Crystal & Space group & Theory & Remark & Result & experimental value \\
\hline
LiPaGeS$_{4}$ & Imma, no. 74 & r2SCAN & - & field gradient Vzz (Li) 0.037 ×10²¹ V/m²; field gradient's asymmetry (Li) 0.95; quadrupole coupling size (Li) 0.036 MHz; highest NQR line (Li) 0.020 MHz; field gradient Vzz (Pa) -22.8 ×10²¹ V/m²; field gradient's asymmetry (Pa) 0.99 & - \\
C$_{14}$H$_{26}$MnO$_{20}$S$_{2}$ & P$\bar{1}$, no. 2 & r²SCAN+U+rVV10 & - & nearest neighbours (H–O) 0.97 Å; nearest neighbours (H–C) 1.08 Å; nearest neighbours (C–O) 1.24 Å; nearest neighbours (C–C) 1.38 Å; nearest neighbours (O–S) 1.46 Å; nearest neighbours (Mn–O) 2.15 Å & - \\
ZrSnSe3 & Pnma & r2SCAN & - & r2SCAN gap without the coupling 0.89 eV & band gap 1.07 eV (orthorhombic needle-like phase, powder, diffuse reflectance) \\
Cr$_{2}$MoSiO$_{6}$ & P1, no. 1 & r²SCAN+U & - & formation energy -2.27 eV/atom & - \\
RbAmTe$_{2}$ & R$\bar{3}$m, no. 166 & r²SCAN+rVV10 & - & formation energy -1.42 eV/atom & - \\
W$_{4}$SiB & P4/mcc, no. 124 & r2SCAN & - & shear modulus 162 GPa; Young's modulus 416 GPa; Poisson ratio 0.28; density 16.1 g/cm³; hydrostatic bulk modulus 319 GPa; universal anisotropy index 0.03 & - \\
alpha-AgVO3 & C2/c & r2SCAN & - & mean electron effective mass 2.70 m_e & - \\
Ca$_{2}$IrPt$_{3}$Ge$_{4}$ & P$\bar{4}$m2, no. 115 & r2SCAN & - & formation energy -0.81 eV/atom & - \\
AgGa$_{4}$Sn & C2/m, no. 12 & r2SCAN & - & elastic constant (C11) 84.4 GPa; elastic constant (C12) 48.9 GPa; elastic constant (C13) 41.2 GPa; elastic constant (C22) 70.5 GPa; elastic constant (C23) 54.3 GPa; elastic constant (C33) 88.6 GPa & - \\
BaCa$_{3}$Pd & Pm$\bar{3}$m, no. 221 & r2SCAN & - & elastic constant (C11) 38.9 GPa; elastic constant (C12) 16.7 GPa; elastic constant (C44) 12.0 GPa & - \\
calcium monotelluride & P6$_{3}$/mmc, no. 194 & r²SCAN shifted to the HSE06 gap with spin–orbit coupling & - & refractive index at 589 nm (across c) 2.57; refractive index at 589 nm (along c) 2.59 & - \\
Sc$_{4}$ZnGaAl$_{2}$ & R$\bar{3}$m, no. 166 & r2SCAN & metallic, and in good metals electrons carry most of the heat & bulk over shear modulus 1.79; longitudinal sound speed 5.94 km/s; transverse sound speed 3.36 km/s; mean sound speed 3.74 km/s; Debye temperature 418 K; minimum lattice thermal conductivity 0.99 W/(m K) & - \\